Computed values

According to r2SCAN, Au3Ba2In4Zn (P-4m2) has a resistivity times mean free path along worst axis of 30.4 ×10⁻¹⁶ Ω m².
According to r²SCAN+rVV10, TlV3O6(SeO3)2 (P63) has a mean Bader basin volume (Tl) of 30.4 Å³, a mean Bader basin volume (V) of 6.4 Å³, a mean Bader basin volume (Se) of 15.1 Å³ and a mean Bader basin volume (O) of 13.6 Å³.
At the r2SCAN level, AsSc3 (Pnma) shows a volume of 21.8 Å³ per atom.
According to r2SCAN, Ce2N2PuTe2 (C2/m) has a states at the Fermi level of 0.52 per eV per atom.
According to r²SCAN+U, BaFeO8Se2 (P-1) has an elastic constant (C44) of 35.0 GPa, an elastic constant (C55) of 31.0 GPa, an elastic constant (C66) of 31.6 GPa, an elastic constant (C14) of 13.9 GPa, an elastic constant (C15) of -0.9 GPa and an elastic constant (C16) of -1.2 GPa.
According to r²SCAN+U, CoF6Sr2 (P21/c) has a quadrupole coupling size (Co) of 105 MHz and a highest NQR line (Co) of 21.7 MHz.
According to r2SCAN, SrFe4Sn6 (Fmm2) has a plasma frequency of 3.25 eV, a rms Fermi velocity of 4.74 ×10⁵ m/s, a resistivity times mean free path of 25.2 ×10⁻¹⁶ Ω m², a lowest plasma frequency of 2.99 eV, a highest plasma frequency of 3.43 eV and a resistivity times mean free path along best axis of 23.3 ×10⁻¹⁶ Ω m².
According to r2SCAN, GaRu4Ti3 (Pmmm) has an electrons per atom (filled shells, Ti 3d) of 2.7, a band centre from the Fermi level (filled shells, Ti 3d) of -2.41 eV, an electrons per atom (filled shells, Ru 4d) of 7.4, a band centre from the Fermi level (filled shells, Ru 4d) of -2.49 eV, an electrons per atom (filled shells, Ga 4s) of 1.1 and a band centre from the Fermi level (filled shells, Ga 4s) of -7.37 eV.
According to r²SCAN+rVV10, As2K8Se (Immm) has a field gradient Vzz (As) of -4.05 ×10²¹ V/m², a field gradient's asymmetry (As) of 0.03, a quadrupole coupling size (As) of 30.5 MHz, a highest NQR line (As) of 15.2 MHz, a field gradient Vzz (Se) of 6.34 ×10²¹ V/m² and a field gradient's asymmetry (Se) of 0.24.
At the r2SCAN level, Al2Cu4HfZr (P-6m2) shows a reflectance (450 nm) of 51 %, a reflectance (550 nm) of 51 %, a reflectance (633 nm) of 49 % and a reflectance (650 nm) of 48 %.
According to r2SCAN, ruthenium(IV) oxide (RuO2) (C2/m) has a bulk over shear modulus of 2.71, a longitudinal sound speed of 6.39 km/s, a transverse sound speed of 3.18 km/s, a mean sound speed of 3.56 km/s, a Debye temperature of 475 K and a minimum lattice thermal conductivity of 1.4 W/(m K). Experimentally, RuO2 (P42/mnm) has a Debye temperature of 587 K (single crystal, calorimetric, T^3 term of specific heat).
According to r2SCAN, MnNi3 (Pmmn) has an interband ε2 (3 eV) of 16 and an interband ε2 (5 eV) of 8.0.
At the r²SCAN with spin–orbit coupling level, Cs2F5NaOSn (I4mm) shows a valence spin splitting of 0.00 meV and a conduction spin splitting of 0.00 meV.
According to r2SCAN, CrHf6Te2 (P-62m) has a states at Fermi level with spin-orbit coupling of 0.58 per eV per atom.
According to r2SCAN, Au2Cu9Pt (P4/mmm) has a computed band gap of 0.00 eV.
According to r2SCAN, PdYZn (Cmcm) has a mean Bader basin volume (Y) of 16.0 Å³, a mean Bader basin volume (Pd) of 24.6 Å³ and a mean Bader basin volume (Zn) of 17.6 Å³.